Formula	Space group	Case	Functional	Remark	Result	experiment
HfWTi2O8	Imm2	-2.4% uniaxial strain along [010]	PBEsol	-	average volume per atom 11 Å3/atom	-
As2 Cu1 Ga1 Li2	R3m	at 10 GPa	PBEsol	-	average volume per atom 15 Å3/atom	-
Al1 As5 Bi1 Ga5	P3m1	-	r2SCAN	doubtful: it includes the strain energy of another functional's geometry	E_form -0.4 eV atom⁻¹	-
O4 Ti1 V1	I-4m2	+1.5% biaxial strain in the (110) plane	PBEsol	-	a-axis lattice constant 3.743 angstrom; unit cell dimension c 9.513 angstrom; crystal density 4.058 g/cm³; mean NN distance 1.915 angstrom; shortest center-to-vertex distance in the V coordination polyhedron 1.907 angstrom; largest V–ligand distance in the first coordination shell 1.937 angstrom	-
MgAg6	I4/mmm	+1% uniaxial strain along [100], other dimensions held	PBEsol	-	density of states N(E) averaged over approximately EF ± 0.2 eV 0.283 states/eV per atom; strain energy per atom 0.633 meV/atom; uniaxial stress (tension positive) 1.187 GPa	-
Cd1 Hg1 S4 Zn2	P3m1	+1% biaxial strain in the (10-10) plane	SevenNet-l3i5+D3(BJ) (machine-learned potential)	without LO-TO splitting	top zone-centre optical mode 323 cm^-1	-
KLiTe2	P63/mmc	at 3 GPa	PBEsol	-	min. optical phonon freq. at Γ (imag. as negative) -37.18 cm^-1	-
cobalt bromide	-	sheet	LDA	-	magnetic moment per atom 0.3 μ_B/atom	-
Mg1 O6 Sn2 Zn1	Pmc2_1	-	PBE	-	electron effective mass 0.21 m₀	-
2H-copper indium oxide	P6_3/mmc	-	PET-OMat-S (machine-learned potential)	-	average volume per atom 14 Å3/atom	CuInO2 (R-3m): volume 13.60 Å³/atom (diffraction)
SiC7	P-43m	+1% biaxial strain in the (001) plane	Tersoff (force field)	-	average volume per atom 7 Å3/atom	-
Ge1 In1 P1	P6_3/mmc	-	PBEsol	-	average volume per atom 21 Å3/atom	-
Rh1 Ru1	R-3m	-0.75% biaxial strain in the (11-20) plane	PET-OMat-S (machine-learned potential)	-	strain energy per atom 2.890 meV/atom; mean in-plane stress σ∥ (positive = tensile) -4.487 GPa	-
Ba1 O6 Pb1 Zr2	I4mm	-	PBE+U	doubtful	directional harmonic mean hole mass ⟨1/mh*⟩⁻¹ 1.095 m₀	-
Al4 Ir1 Ni1 Rh2	Pmm2	-	SevenNet-l3i5 (machine-learned potential)	-	E_form -1.0 eV atom⁻¹	-
O8 Ru1 V3	Cmmm	-0.5% uniaxial strain along [001]	PET-OMat-S (machine-learned potential)	doubtful: it relaxed to a cell whose proportions differ from the given one's by over 8%	average volume per atom 10 Å3/atom	-
ordered Cd0.5Hg0.5Cl2	-	sheet	PBE	-	theoretical E_gap 2.7 eV	-
Al12 Nb1 Ta1 W2	Pmmm	-	PET-OMat-S (machine-learned potential)	-	B0 131 GPa	-
Cr2 K3 Na1 O8	P-3m1	-	PBE	-	a-axis lattice constant 5.950 angstrom; unit cell dimension c 7.625 angstrom; crystal density 2.644 g/cm³; mean NN distance 1.941 angstrom	a = 5.857, c = 7.521 Å (X-ray diffraction), density 2.767 g/cm³ (hexagonal)
Al1 Li2 Ti1	Fm-3m	-	r2SCAN	-	average volume per atom 15 Å3/atom	-
β-HGaO2	-	-	PET-OMat-S+D3(BJ) (machine-learned potential)	-	average volume per atom 8 Å3/atom	HGaO2 (Pnma): volume 8.19 Å³/atom (diffraction)
Ge1 Si1 Ta1	Fdd2	-	r2SCAN	-	density of states N(E) averaged over approximately EF ± 0.2 eV 0.240 states/eV per atom	-
Ga1 In3 Se3 Te1	Cm	-1% uniaxial strain along [001]	PBE+D3(BJ)	-	a-axis lattice constant 16.92 angstrom; unit-cell parameter b 4.039 angstrom; unit cell dimension c 6.923 angstrom; crystal density 5.522 g/cm³; mean NN distance 2.620 angstrom; shortest center-to-vertex distance in the Ga coordination polyhedron 2.532 angstrom	-
Ge5 Pb1	P2_1	-	LDA	doubtful: the gap is so narrow that the bands may be inverted	directional harmonic mean hole mass ⟨1/mh*⟩⁻¹ 0.307 m₀	-